Within PBE+D3, hcp Tc is found to have an elastic tensor component C33 of 586 GPa, an elastic tensor component C44 of 138 GPa and an elastic tensor component C66 of 140 GPa. Within vdW-DF-cx, B20 FeGe is found to have a magnetic moment of 0.52 μB/atom. In the lab, it shows a saturation moment per atom of 0.5 μB (B20, bulk, field-saturated helimagnet). Within revTPSS, NaAlGe (P4/nmm) is found to have a longitudinal wave velocity vl of 4.69 km s⁻¹, a speed of sound (shear) of 2.70 km s⁻¹ and a θ_Debye of 322 K. celestine (SrSO4) was studied in r²SCAN+rVV10, where its isotropic shear modulus equals 25.4 GPa, its Young's modulus of a randomly oriented polycrystal equals 68.2 GPa, its isotropic Poisson ratio ν equals 0.343, its elastic tensor component C11 equals 119 GPa, its elastic tensor component C12 equals 55.9 GPa and its elastic tensor component C13 equals 51.6 GPa. When SrSO4 (Pnma) is measured, the shear modulus is 21.4 GPa (celestite, isotropic polycrystal average) and the Poisson's ratio is 0.38 (celestite). TlTaS3 (Pnma) (geometry: r2SCAN) was studied in HSE06 with spin-orbit coupling, where its calculated VBM–CBM gap equals 1.10 eV. Experiment gives it a band gap of 0.78 eV (chain structure of edge-sharing double octahedra, powder, optical measurement). hexagonal GeO2 was studied in revPBE+D3, where its calculated minimum direct band gap equals 3.40 eV. When it is measured, the band gap is 6.6 eV (hexagonal, quartz type). kagome metal CsTi3Bi5 was studied in LAK, where its isotropic shear modulus equals 13.3 GPa, its Young's modulus of a randomly oriented polycrystal equals 33.7 GPa, its isotropic Poisson ratio ν equals 0.268, its elastic tensor component C11 equals 74.0 GPa, its elastic tensor component C12 equals 29.2 GPa and its elastic tensor component C13 equals 11.6 GPa. PbTaSe2 (P-6m2) was studied in vdW-DF-cx, where its formation enthalpy equals -0.67 eV atom⁻¹. tetragonal TlSe was studied in B3LYP, where its a-axis length equals 8.494 Å and its cell length c equals 7.261 Å. In the lab, TlSe (I4/mcm) shows a = 8.02, c = 7 Å (tetragonal, single crystal, X-ray diffraction). K2AgVS4 (Fddd) (geometry: r2SCAN-rVV10) was studied in QSGW, where its calculated minimum direct band gap equals 2.98 eV. hexagonal perovskite Ba5Nb4O15 (geometry: r2SCAN) was studied in evGW0, where its calculated VBM–CBM gap equals 4.75 eV. As measured, it has a band gap of 3.8 eV. Within HSE06, corrected for spin-orbit coupling, iridarsenite (IrAs2) (P21/c) is found to have a formation enthalpy of -0.64 eV atom⁻¹. Within vdW-DF3-opt2, cubic BAs (F-43m) is found to have an elastic tensor component C33 of 270 GPa, an elastic tensor component C44 of 146 GPa and an elastic tensor component C66 of 146 GPa. When BAs (F-43m) is measured, the C44 is 149 GPa (cubic, single crystal, 298 K). Within LAK, calcite-type FeBO3 is found to have a spin moment per Fe atom of 4.03 μB. In the lab, FeBO3 (R-3c) shows an ordered moment of 4.7 μB (for Fe, 77 K). Within PBE+D3, Nd3Ga3Ge2O10S3 (P-62c) is found to have a formation enthalpy of -2.17 eV atom⁻¹. B2 CoAl (Pm-3m) was studied in GGA-PBEsol, where its isotropic shear modulus equals 128 GPa, its Young's modulus of a randomly oriented polycrystal equals 316 GPa, its isotropic Poisson ratio ν equals 0.230, its elastic tensor component C11 equals 326 GPa, its elastic tensor component C12 equals 129 GPa and its elastic tensor component C13 equals 129 GPa. When it is measured, the Young's modulus is 294 GPa (B2). Within PBE0, β-MnB is found to have a formation enthalpy of -0.11 eV atom⁻¹. As measured, it has a formation enthalpy of -75.31 kJ/mol (298 K). La4FeSb2S10 (Pbcm) was studied in HSE06, corrected for spin-orbit coupling, where its calculated VBM–CBM gap equals 2.11 eV. Experimentally, La4FeSb2S10 (phase not stated) has an optical gap of 1.0 eV. dolomite CaMg(CO3)2 was studied in HSEsol, where its elastic tensor component C33 equals 117 GPa, its elastic tensor component C44 equals 43.6 GPa and its elastic tensor component C66 equals 71.3 GPa. Experiment gives it a C33 of 113 GPa (dolomite, 298 K) and a C44 of 39.8 GPa (dolomite, 298 K). anti-ReO3 Cu3N was studied in DFT-LDA, where its calculated VBM–CBM gap equals 0.00 eV. As measured, Cu3N (Pm-3m) has an optical gap of 1.92 eV (anti-ReO3, UV-vis absorption). Bi3(TeO6)(BO3) (P63) was studied in vdW-DF3-opt2, where its formation enthalpy equals -1.59 eV atom⁻¹. Within PET-OMAD, harmonic, on a structure that the potential relaxed and DFT didn't, Na2Ti3O7 (P21/m) (remark: without LO-TO splitting) is found to have a maximum zone-center phonon frequency (no LO-TO splitting) of 886 cm⁻¹. löllingite-type RuAs2 was studied in r²SCAN0, where its calculated minimum direct band gap equals 2.37 eV. Within PBE0, Bi3FeMo2O12 (C2/c) is found to have an a-axis length of 16.941 Å, a lattice parameter b of 11.747 Å, a cell length c of 5.283 Å and a unit-cell angle β of 107.36 degrees. LiZnN (F-43m) was studied in vdW-DF-cx, where its cell volume per atom equals 9.7 A^3/atom. When it is measured, the volume is 9.67 Å³/atom (diffraction). CsErZnTe3 (Cmcm) was studied in HSE06+D3, where its a-axis length equals 4.297 Å, its lattice parameter b equals 16.335 Å and its cell length c equals 11.380 Å. Experiment gives it a = 4.36, b = 16.706, c = 11.534 Å (153 K, diffraction, on the paper's own axes). Cd12Ge17B8O58 (P-4) was studied in vdW-DF2, where its cell volume per atom equals 12.1 A^3/atom. Experiment gives Cd12Ge17B8O58 (P-4) a volume of 11.02 Å³/atom (293 K, diffraction). Within rVV10, sulvanite Cu3NbS4 (P-43m) is found to have a cell volume per atom of 21.0 A^3/atom. Experiment gives it a volume of 20.80 Å³/atom (294 K, diffraction). α-Cr2O3 was studied in revPBE+D3 (remark: of the electrons alone, at long wavelengths), where its refractive index equals 3.11 and its n_max − n_min equals 0.119. When Cr2O3 (R-3c) is measured, the refractive index is 2.5 (eskolaite, approximate value). marshite (CuI) was studied in r²SCAN+D4 (remark: without LO-TO splitting), where its maximum zone-center phonon frequency (no LO-TO splitting) equals 136 cm⁻¹. Measurements on it find a highest zone-centre phonon of 133 cm⁻¹ (single crystal, 80 K, Raman). Within HSE06+D3, Tl3TaS4 (I-43m) is found to have an a-axis length of 7.573 Å. In the lab, Tl3TaS4 (I-43m) shows a = 7.67 Å (diffraction). zinc-blende ZnS (F-43m) was studied in vdW-DF-cx, where its longitudinal wave velocity vl equals 5.40 km s⁻¹, its speed of sound (shear) equals 2.82 km s⁻¹ and its θ_Debye equals 346 K. Measurements on ZnS (F-43m) find a longitudinal speed of sound of 5.31 km/s (sphalerite), a transverse speed of sound of 2.56 km/s (sphalerite) and a Debye temperature of 310 K (sphalerite).